Simulation summary

## Sr2CaI6, S substituting for I (next to 2 Ca and 1 Sr) in a sheet, 1 in 18
HSE06 results
lattice constant a: 4.769 Å
lattice constant b: 24.26 Å
height between the outermost atoms: 3.717 Å
mean distance from the doped site to its 3 nearest neighbours: 2.851 Å
change in area per atom: -0.357 %

## H2PbAlO2F3 in P-1
HSE06 results
lattice constant a: 5.045 Å
lattice constant b: 6.405 Å
lattice constant c: 6.849 Å
experiment: a = 6.27, b = 6.821, c = 5.057 Å (X-ray diffraction, on the paper's own axes)

## Sr-Au-Ga compound Sr2Au3Ga in Pmm2, silicon incorporated on the gallium sublattice, on 1 of 4 sublattice sites
r2SCAN results
lattice constant a: 4.071 Å
lattice constant b: 4.618 Å
lattice constant c: 8.013 Å
mean distance from the doped site to its 3 nearest neighbours: 2.484 Å
change in volume per atom: -0.381 %

## Ti-W-Zn compound Ti3W2Zn in P4/mmm
r2SCAN results
lattice constant a: 3.200 Å
lattice constant c: 9.280 Å
density: 10.08 g/cm³
mean distance to the nearest neighbour: 2.714 Å
shortest distance between two atoms: 2.687 Å

## Rh2CoAl3 in P4/mmm
r2SCAN results
lattice constant a: 2.944 Å
lattice constant c: 8.739 Å

## copper tantalum oxide CuTaO3 in C2/m
HSE06 results
lattice constant a: 9.566 Å
lattice constant b: 8.562 Å
lattice constant c: 6.904 Å
β of the conventional cell: 87.77 °

## Y3TaO7 in Cmcm, Sr substituting for Y (8-fold site), 1 in 12
r2SCAN results
lattice constant a: 7.442 Å
lattice constant b: 10.52 Å
lattice constant c: 7.498 Å
mean distance from the doped site to its 8 nearest neighbours: 2.603 Å
change in volume per atom: 1.251 %

## CaZn4Al2 in I4/mmm
r2SCAN results
lattice constant a: 6.783 Å
lattice constant c: 5.183 Å

## In5Ga3Te2Se6 in P1
r2SCAN+D3(BJ) results
lattice constant a: 4.005 Å
lattice constant b: 8.753 Å
lattice constant c: 13.82 Å

## YMn3Al4O12 in Im-3, Cd substituting for Mn, 1 in 6
r2SCAN results
remark: not the ground state
lattice constant a: 7.205 Å
mean distance from the doped site to its 4 nearest neighbours: 2.133 Å
change in volume per atom: 1.627 %

## Mo-Cr-Ir compound Mo2CrIr5 in Amm2
r2SCAN results
lattice constant a: 4.347 Å
lattice constant b: 5.454 Å
lattice constant c: 9.528 Å

## Y-Ru-Co compound Y2RuCo in P4/mmm, manganese incorporated on the cobalt sublattice, on 1 of 8 sublattice sites
r2SCAN results
remark: doubtful: the cells may be in different spin or electronic states, so their differences needn't come from the stated change
lattice constant a: 4.813 Å
lattice constant c: 3.397 Å
mean distance from the doped site to its 8 nearest neighbours: 3.015 Å
change in volume per atom: 3.336 %